Calculated properties

Q: What does MACE-MPA-0 (machine-learned potential) give for Zn9Li (P4/mmm) (remark: doubtful: the cell is unstable against strain in DFT)?
A: The elastic constant C44 is 3.33 GPa and the Poisson's ratio (Hill average) is 0.427.

Q: What does r2SCAN give for Co2GaAl (P4/mmm)?
A: The resistivity from phonons at 300 K (in the basal plane) is 4.621 μΩ cm, the resistivity from phonons at 300 K (along c) is 6.042 μΩ cm, the electron-phonon coupling constant λ is 0.077 and the electrons' mean free path at 300 K is 52.29 nm.

Task: estimate the r2SCAN result for orthorhombic ordered In$_{0.5}$Al$_{0.5}$P$_{0.5}$Sb$_{0.5}$ (No. 25) (in the InGaPSb lattice).
Answer: lowest optical phonon at the zone centre (negative if imaginary) 35.65 cm⁻¹

Q: What does HISS give for Heusler Co$_2$FeGe (No. 225) (uniaxial strain ∥ [111]: +1.6%)?
A: The lowest optical phonon at the zone centre (negative if imaginary) is 175.6 cm⁻¹.

Task: estimate the AM05 result for trigonal Cu$_2$LaLuO$_4$ (No. 164) (remark: doubtful).
Answer: hole mass (harmonic mean over directions) 2.316 m_e

Q: What does r2SCAN give for orthorhombic Al$_2$B$_3$N$_5$ (No. 44) (ε$_{biax}$ = +1% in the (001) plane)?
A: The calculated smallest direct gap is 3.766 eV.

Q: What does r2SCAN give for In3Sb2 (P-3m1) (remark: doubtful)?
A: The resistivity at 300 K is 59.4 μΩ cm.

Q: What does r²SCAN+D3(BJ)-ATM give for CaFe2O4-type O$_4$Sc$_2$Sr (remark: doubtful: it includes the strain energy of another functional's geometry)?
A: The energy of formation is -3.71 eV per atom.

Q: What does PBEsol give for cubic MoO$_4$Sn (No. 198) (ε$_{biax}$ = +1.5% in the (001) plane)?
A: The volume is 16.4 Å³ per atom.

Q: What does r2SCAN give for LiCo2P2 (I4/mmm) (on the lattice of MgCo2P2)?
A: The density of states within about 0.2 eV of the Fermi level is 0.576 states/eV per atom.

Task: estimate the HSE06 result for cubic F$_6$Li$_2$NaZn (No. 225).
Answer: volume 13.3 Å³ per atom

Task: estimate the optB88-vdW result for tetragonal CuS$_2$Y (No. 113).
Answer: volume 20.6 Å³ per atom
Experimentally, CuS2Y (Pnma) has a volume of 21.06 Å³/atom (diffraction).

Q: What does DD-r²SCANH give for h-BN (P63/mmc) (+4.5% shear strain between [1-100] and [0001])?
A: The calculated smallest direct gap is 7.117 eV.
In the lab, BN (hexagonal (h-BN), P63/mmc) shows a smallest direct gap of 6.4 eV (film, 300 K, photocurrent spectroscopy).

Task: estimate the HSE06 result for TaNb2AsBi2 (Imm2).
Answer: energy of formation -0.01 eV per atom

Q: What does rVV10 give for monoclinic Pt$_2$S$_2$Se$_4$Ti (No. 8)?
A: The shear modulus (Hill average) is 23.49 GPa, the Young's modulus (Hill average) is 59.70 GPa and the Poisson's ratio (Hill average) is 0.271.

Task: estimate the rVV10 result for orthorhombic NNiSi$_2$SrZn (No. 22) (remark: doubtful: it includes the strain energy of another functional's geometry).
Answer: energy of mixing from SrNi2Si2N and SrZn2Si2N in the I4/mmm structure 23.2 meV/atom

Task: estimate the MACE-MPA-0 (machine-learned potential) result for Sn4Te5 (I4/m).
Answer: volume 33.3 Å³ per atom

Task: estimate the GW (G₀W₀@HSE06) result for trigonal ordered Na$_{0.5}$Li$_{0.5}$BeSb (No. 164) (uniaxial strain ∥ [11$\bar{2}$0]: +1.2%).
Answer: calculated smallest direct gap 2.290 eV

Task: estimate the r2SCAN result for tetragonal BrCl$_5$Cs$_2$Ge (No. 107).
Answer: calculated band gap 2.20 eV

Q: What does TPSSh give for monoclinic Al$_3$AsPSb (No. 8) (under +2.25% shear between [010] and [001])?
A: The calculated band gap is 1.22 eV.

Q: What does MACE-MPA-0 (machine-learned potential) give for BaCaAg2AsP (C2/m)?
A: The energy of formation is -0.75 eV per atom.

Q: What does r2SCAN give for rhombohedral AlSbTeZn (No. 160) (+2% [1$\bar{1}$00] uniaxial strain, lateral dimensions fixed)?
A: The lowest optical phonon at the zone centre (negative if imaginary) is 48.95 cm⁻¹, the mean electronic relative permittivity is 9.143 and the long-wavelength refractive index (mean over directions) is 3.024.

Q: What does LDA give for orthorhombic AlCd$_2$N$_4$P (No. 31) (remark: doubtful: it includes the strain energy of another functional's geometry)?
A: The energy of formation is -0.71 eV per atom.

Task: estimate the rVV10 result for MoSSe (Cm) (+1.5% biaxial strain in the (100) plane).
Answer: lowest optical phonon at the zone centre (negative if imaginary) 111.9 cm⁻¹

Task: estimate the PET-OMat-S (machine-learned potential) result for orthorhombic NiPtTiZn (No. 22).
Answer: volume 13.8 Å³ per atom

Task: estimate the HLE17 result for tetragonal HfO$_4$Si (No. 141) (at a pressure of 20 GPa).
Answer: calculated band gap 6.06 eV
Experiment gives HfO4Si (amorphous) at ambient pressure a band gap of 6.0 eV.

Q: What does PBEsol give for triclinic Cl$_5$IIn$_2$Pb (No. 1)?
A: The bulk modulus is 10 GPa.

Task: estimate the HSE06 result for monoclinic As$_2$CdO$_7$Zn (No. 9).
Answer: volume 13.0 Å³ per atom

Task: estimate the MS0 result for trigonal Au$_2$Pt$_3$ (No. 164).
Answer: volume 15.5 Å³ per atom

Q: What does WC give for Cu3Au-type Ni$_3$Pt?
A: The density of states within about 0.2 eV of the Fermi level is 1.649 states/eV per atom, the mean Fermi velocity is 2.529 10⁵ m/s, the spin polarisation near the Fermi level is -61.46 % and the largest spin moment on one atom is 0.694 μB.

Task: estimate the PET-OMat-S (machine-learned potential) result for orthorhombic O$_3$VZn (No. 63).
Answer: lowest optical phonon at the zone centre (negative if imaginary) 88.66 cm⁻¹

Task: estimate the WC result for orthorhombic GaHfV (No. 74).
Answer: density of states within about 0.2 eV of the Fermi level 0.961 states/eV per atom